First-principles data

HSE06 gives a NiAuSn4(101) slab (space group P4/mmm) (14.9 Å thick film) (remark: doubtful: it includes the strain energy of another functional's geometry) an E_surf of 0.50 J/m^2.

LDA gives a sheet of TiOCl (space group Pmmn) (2 layers) a computed bandgap of 0.00 eV. Experiment gives bulk TiOCl (Pmmn) an optical gap of 2.0 eV (at an unstated temperature, by optical spectroscopy).

rVV10 gives Zr2VSe6 (space group C2/m) a computed bandgap of 0.00 eV.

SG4 gives Nb5Si4 (space group P6_3/mcm) a density of electronic states g(E) within roughly 0.4 eV on either side of the Fermi level of 0.530 states/eV per atom.

LDA predicts that an ordered CdS0.8Se0.2(100) slab (space group I-4) (9.3 Å thick film) has an IP of 5.76 eV.

HSE06 gives K substituting for Na (next to 3 As, 1 Li and 2 Na) in Cs2Na3LiAs2 (space group Pm) (1 in 12) a substitutional energy of 0.35 eV.

HSE06 predicts that RbBS3 (space group P21/c) has a shortest interatomic distance d_min of 1.900 Å.

PBEsol predicts that a K2MgGeSe4(100) slab (space group I-42m) (11.9 Å thick film) has an IP of 5.79 eV.